Calculated properties

Q: What does r2SCAN meta-GGA give for the radium barium niobium oxide Ra2BaNb2O8 in C2/c?
A: The B0 is 69 GPa.

Task: estimate the r2SCAN meta-GGA result for ScAl(BO3)2 in R-3.
Answer: mass density 3.53 g/cc, energy relative to the most stable decomposition products 2 meV atom⁻¹ and cohesive energy Ec 6.82 eV/atom

Task: estimate the HSE06 hybrid DFT result for SrPb2BiAuS5 in Cm.
Answer: calculated band gap 1.6 eV

Task: estimate the r²SCAN+rVV10 result for the (103) surface of Tl2SnTeS2 in Pnma.
Answer: surface energy γ 0.3 J/m2

Task: estimate the phonons alone in r²SCAN, at 300 K result for the magnesium nickel beryllium germanide Mg2NiBeGe2 in P-4m2 (spin-orbit: if heavy).
Answer: r2SCAN electron-phonon resistivity at 300 K, SOC-corrected where applicable 15.03 μΩ-cm and electron mean free path λ at 300 K (r2SCAN, with any SOC correction) 9.2 nm

Task: estimate the HSE06 hybrid DFT result for the magnesium tantalum oxide Mg6TaO8 in Cmme.
Answer: calculated band gap 1.5 eV

Task: estimate the r2SCAN meta-GGA result for the barium iron germanide BaFe2Ge2 in I4/mmm.
Answer: formation energy per atom -0.2 eV/atom

Q: What does PBE0 give for TlEr2W2O8(AsO4) in C2/c?
A: The mass density is 5.59 g/cc and the energy relative to the most stable decomposition products is 8 meV atom⁻¹.

Q: What does r2SCAN meta-GGA give for a (11-20)-oriented TiSi3C4 surface in P3m1?
A: The E_vac − E_VBM is 4.9 eV.

Task: estimate the r2SCAN meta-GGA result for ordered CuGa0.5Al0.5O2 in P-3m1 (remark: without LO-TO splitting).
Answer: top zone-centre optical mode 793 cm^-1

Q: What does PBE0 give for RbTlEr4Ta2W4O24 in P21?
A: The V/N is 21 Å^3/atom.

Q: What does r²SCAN+rVV10 give for the (100) surface of Y2Bi12O14(TeO3)4TeSe2 in Fmm2?
A: The surface energy γ is 0.2 J/m2.

Q: What does r²SCAN+rVV10 give for a (1 0 0)-oriented CsGeH3 surface in P21/m?
A: The surface energy γ is 0.2 J/m2.

Task: estimate the r²SCAN+rVV10 result for a (0001)-oriented LiLa3Y3Al3Te2Se12 surface in P3.
Answer: surface energy γ 0.7 J/m2

Q: What does r2SCAN meta-GGA give for the manganese aluminum carbide Mn3Al6C2 in C2?
A: The calculated band gap is 0.0 eV.

Task: estimate the r2SCAN meta-GGA result for the cesium platinum sulfide Cs4Pt3S5 in R-3c.
Answer: B0 26 GPa

Task: estimate the r2SCAN meta-GGA result for TiAuAl intermetallic in I4mm.
Answer: modulus of rigidity (G) 62 GPa and E 163 GPa

Task: estimate the GGA-PBEsol result for the (2 1 1) face of niobium aluminum antimonide Nb6AlSb in Pm-3.
Answer: surface energy γ 2.1 J/m2

Task: estimate the HSE06 hybrid DFT result for CsK2P in Fm-3m.
Answer: calculated smallest direct band-gap energy Eg,dir 2.10 eV

Q: What does r2SCAN meta-GGA give for YAlTeO6 in P312?
A: The r2SCAN high-frequency relative permittivity is 3.48.

Q: What does r2SCAN meta-GGA give for the calcium lead tungsten oxide CaPb2WO6 in Pa-3?
A: The V/N is 15 Å^3/atom.

Q: What does r2SCAN meta-GGA give for the (2 0 -1) face of vanadium oxide VO2 in C2/m?
A: The surface energy γ is 0.4 J/m2.

Task: estimate the r2SCAN meta-GGA result for the zirconium tantalum nitride Zr6TaN8 in Fm-3m.
Answer: r2SCAN logarithmically averaged phonon energy ħω_log 30.9 meV, clean-limit London penetration depth (r2SCAN) 50 nm, coherence length ξ of the defect-free superconductor calculated with the r2SCAN functional 57 nm, superconducting gap variation over the Fermi surface (r2SCAN) 30 % and λ⟨ω²⟩ (r2SCAN) 1203 meV²

Q: What does r2SCAN meta-GGA give for the lanthanum cobalt nitride LaCoN in P42/mmc?
A: The B0 is 130 GPa.

Task: estimate the strained cells' levels (r²SCAN, without spin-orbit coupling) result for Ca6Sn2NF in Fm-3m.
Answer: valence-band deformation potential 3.9 eV

Q: What does Boltzmann equation in r²SCAN give for the thallium cadmium tin sulfide Tl2CdSnS4 in I-42m (temperature: 300)?
A: The average frequency-normalised phonon linewidth at 300 K (Boltzmann transport, r2SCAN) is 20.50 %.

Q: What does r2SCAN meta-GGA give for the (3 2 1) face of Rh4ZnAl3 intermetallic in Im-3m?
A: The surface energy γ is 2.4 J/m2.

Q: What does r2SCAN meta-GGA give for the nickel telluride Ni5Te4 in I4/m (remark: the magnetic order is undecided)?
A: The maximum local moment m_max is 0.33 μ_B, the net magnetization is 0.00 T, the Fermi-level spin polarization magnitude is 0.00 % and the min(E_non-FM) − EFM is -2 meV per magnetic atom.

Q: What does r²SCAN+rVV10 give for the thallium barium tin telluride Tl2BaSnTe4 in P-421c?
A: The V/N is 35 Å^3/atom.

In experiments on ZnV2O6 (C2/m), the bulk modulus is 129 GPa (monoclinic ambient phase, 300 K, high-pressure synchrotron powder XRD).
Task: estimate the r2SCAN meta-GGA result for brannerite-type ZnV2O6.
Answer: B0 60 GPa

Task: estimate the strained cells' levels (r²SCAN, without spin-orbit coupling) result for Sc5Pt2Au3Sn3Sb2 in Imm2 (temperature: 300, bands: hse06, carriers: holes, doping: 19).
Answer: valence-band deformation potential 2.3 eV

Task: estimate the r2SCAN meta-GGA result for the (10-11) face of cesium magnesium thallium germanide Cs6MgTl6Ge6 in R-3.
Answer: surface energy γ 0.1 J/m2